NaNb3Te4O16 (P21/m): calculated and measured properties

Volume
- calculated, r2SCAN: 14.23 Å³/atom
- measured: 14.08 Å³/atom (diffraction)